{"formula": "delta-Sb₂Te", "case": "-1.6% [11̄00] uniaxial strain", "xc": "r²SCAN+D3(BJ)", "lowest ω_opt(Γ) (< 0 if imaginary) [1/cm]": 23.85}
{"formula": "RuNi7", "sg": "Fm-3m", "xc": "DFT-PBEsol", "calculated Eg [eV]": 0.00}
{"formula": "rhombohedral ScInS₂", "sg": "R3̄m, rhombohedral", "xc": "hybrid DFT (HSE06)", "formation energy per atom [eV per atom]": -1.44}
{"formula": "orthorhombic tin monosulfide", "sg": "Pnma, orthorhombic", "case": "at 1.5 GPa", "lab value": "SnS (Pnma): bulk modulus 36.6 GPa (synchrotron powder XRD under pressure)", "xc": "PET-OMAD-S (machine-learned potential)", "bulk modulus K [GPa]": 51}